First-principles data

We ran HSE06 on AlAs₃B₂ (space group P6₃mc) and found that its calculated direct band gap is 1.305 eV.
We ran HSE06+D3(BJ) on C₁₂H₁₆NiO₂Se₈ (space group P-1) (using the C₁₂H₁₆NiO₂S₈ cell parameters) and found that its calculated direct band gap is 0.895 eV.
When F₆HgP₆Zn₂ (space group C2/m) is calculated with HSE06, the calculated direct band gap is 1.826 eV.
When Pb3CdSe4 (space group Amm2) is calculated with B1WC, the calculated direct band gap is 1.274 eV.
When AsAuS (space group Pca2₁) (under biaxial strain of +1.5% in the (001) plane) is calculated with HSE06+D3, the calculated direct band gap is 1.343 eV, the energy relative to the unstrained structure is 3.122 meV per atom and the average in-plane stress (tensile positive) is 1.556 GPa.
We ran GW (G0W0@PBE) on LiO₃Ta (space group P4/mbm) and found that its calculated direct band gap is 3.946 eV. When LiO3Ta (R3c) is measured, the smallest direct gap is 4.9 eV (298 K).
When SrO2 (space group I4/mmm) (at 12 GPa) is calculated with HSE06, the calculated direct band gap is 4.508 eV and the hole effective mass (harmonic mean over directions) is 2.141 mₑ.
We ran rMGGAC on As₃LiO₈ (space group C2/m) and found that its calculated direct band gap is 2.329 eV.
When La2ScInO6 (space group C2/m) is calculated with GW (G0W0@r2SCAN), the calculated direct band gap is 6.047 eV.
We ran LAK on La₂O₆PbSr (space group R-3) and found that its calculated direct band gap is 3.360 eV.
When Bi₃KMg₄ (space group P4/mmm) is calculated with HSE06, the calculated direct band gap is 0.976 eV.
When ordered GaP₀.₂As₀.₆Sb₀.₂ (space group Imm2) is calculated with MS-PBEl, the calculated direct band gap is 0.404 eV.
When trigonal Se is calculated with r2SCAN+D3(BJ), the calculated direct band gap is 1.269 eV. Experiment gives Se (P3121) a smallest direct gap of 1.95 eV (at an unstated temperature).
When Ba2LiO2F (space group R-3m) is calculated with DD-r2SCANH, the calculated direct band gap is 6.574 eV.
When CsPZn (space group P-6m2) (-2.4% uniaxial deformation along [1-100]) is calculated with HSE06, the calculated direct band gap is 1.389 eV, the hole effective mass (harmonic mean over directions) is 0.283 mₑ, the energy relative to the unstrained structure is 4.634 meV per atom and the tension-positive uniaxial stress is -2.169 GPa.
We ran rev-vdW-DF2 on Br₂I₂OW (space group P1) and found that its calculated direct band gap is 0.392 eV.
We ran HSE06 on As₂Ba₃OZn (space group P4/mmm) (at 2 GPa) and found that its calculated direct band gap is 1.008 eV and its median of the energy distribution of optical transitions is 5.042 eV.
We ran HSE06 on AsH₄O₈PRb₂ (space group C2) and found that its calculated direct band gap is 6.390 eV.
When Al₂LaLuO₆ (space group P4/mmm) is calculated with vdW-DF2, the calculated direct band gap is 3.671 eV.
When chalcopyrite MgN₂Si (under biaxial strain of -1.2% in the (001) plane) is calculated with HSE06@PBE, the calculated direct band gap is 5.021 eV. Experimentally, MgN2Si (Pna21) has a smallest direct gap of 6.35 eV (film, optical transmittance).
We ran rVV10 on C₁₃H₁₀N₄Te₅ (space group C2) (under biaxial strain of +0.75% in the (010) plane) and found that its calculated direct band gap is 1.133 eV.
We ran HSE12 on BaBrHO (space group P6₃mc) and found that its calculated direct band gap is 6.240 eV and its hole effective mass (harmonic mean over directions) is 2.060 mₑ.
When α-O₇V₂Zn₂ is calculated with HSE12s, the calculated direct band gap is 4.397 eV.
We ran evGW0@r2SCAN on ordered Mg₀.₂₅Hg₀.₇₅Se₀.₅Te₀.₅ (space group Cmm2) and found that its calculated direct band gap is 0.593 eV.